DFT results

## chalcopyrite Ga2AsP [I-42d]
HSE results
computed VBM–CBM gap: 2.06 eV
experiment: Ga2AsP (alloy, F-43m): band gap = 2.0 eV (300 K)

## tetragonal ordered CuIn0.5Ga0.5S2 [I-4]
HSE results
computed VBM–CBM gap: 1.67 eV

## triclinic NaH2BS3O12 [P1]
HSE results
computed VBM–CBM gap: 8.31 eV

## RbScCl2F2 [P4/mmm]
HSE results
computed VBM–CBM gap: 6.14 eV

## trigonal W8Re3C6 [P-3m1]
r²SCAN results
computed VBM–CBM gap: 0.00 eV

## monoclinic CdVBr4 [P2/m]
HSE results
computed VBM–CBM gap: 3.13 eV

## NbBeB [Pmma]
r²SCAN results
computed VBM–CBM gap: 0.00 eV

## Hf2TeBr6 [P-1]
HSE results
computed VBM–CBM gap: 2.50 eV

## orthorhombic RaSrHf2O6 [Cmmm]
HSE results
computed VBM–CBM gap: 5.35 eV

## orthorhombic Rb2PtSbAs [Pnma]
r²SCAN results
computed VBM–CBM gap: 1.32 eV

## CoF3 [P42/mnm]
r2SCANh results
computed VBM–CBM gap: 2.96 eV

## tetragonal Ta4ReSb4 [I4/m]
r²SCAN results
computed VBM–CBM gap: 0.00 eV

## CsAuS [Cmcm]
HSE06 with spin-orbit coupling results
computed VBM–CBM gap: 2.58 eV

## orthorhombic RbAuSe [Cmcm]
DD-r2SCANH with spin-orbit coupling results
computed VBM–CBM gap: 3.29 eV

## LiAs [P21/c]
GW (G0W0 from r2SCAN) results
computed VBM–CBM gap: 1.20 eV

## monoclinic Na4(CO3)F2 [C2]
DD-r2SCANH results
computed VBM–CBM gap: 8.81 eV

## monoclinic TlAuI4 [P2_1/c]
r2SCAN+rVV10 results
computed VBM–CBM gap: 0.95 eV

## orthorhombic K2CuO2 [Immm]
r2SCAN+rVV10 results
computed VBM–CBM gap: 1.27 eV

## orthorhombic ordered CsAuI0.5Cl2.5 [Pmm2]
r2SCAN+rVV10 results
computed VBM–CBM gap: 0.22 eV

## Na2Pd3Se4 [Fmmm]
HSE results
computed VBM–CBM gap: 1.03 eV

## NaSn2I5 [I4/mcm]
HSE results
computed VBM–CBM gap: 1.92 eV

## orthorhombic Sr4FeO5 [Cmcm]
r2SCAN+U results
computed VBM–CBM gap: 2.16 eV

## tetragonal La5SbSe4 [I4/mmm]
r2SCAN+rVV10 results
computed VBM–CBM gap: 0.00 eV

## monoclinic CsCu2ICl2 [P2_1/m]
HSEsol results
computed VBM–CBM gap: 3.50 eV

## monoclinic CsMn2FeSe4 [P2]
HSE results
computed VBM–CBM gap: 1.86 eV

## monoclinic LaBiSb4 [C2/m]
r²SCAN results
computed VBM–CBM gap: 0.00 eV

## orthorhombic LuScO3 [Ibca]
HSE results
computed VBM–CBM gap: 5.66 eV

## cubic Dy2CdO4 [Fd-3m]
HSE results
remark: 4f levels left out
computed VBM–CBM gap: 4.06 eV

## vacancy-ordered double perovskite Cs2TeCl6
HSE results
computed VBM–CBM gap: 3.29 eV
experiment: optical gap = 3.15 eV (powder, 300 K, UV-vis absorption)

## monoclinic Ba3Sn2O5(OH)4 [C2/m]
r2SCAN+rVV10 results
computed VBM–CBM gap: 2.67 eV

## triclinic K2YGaTe4 [P-1]
HSE results
computed VBM–CBM gap: 1.89 eV

## tetragonal Cs3RhTl2Pb2 [P4/mmm]
r²SCAN results
computed VBM–CBM gap: 0.00 eV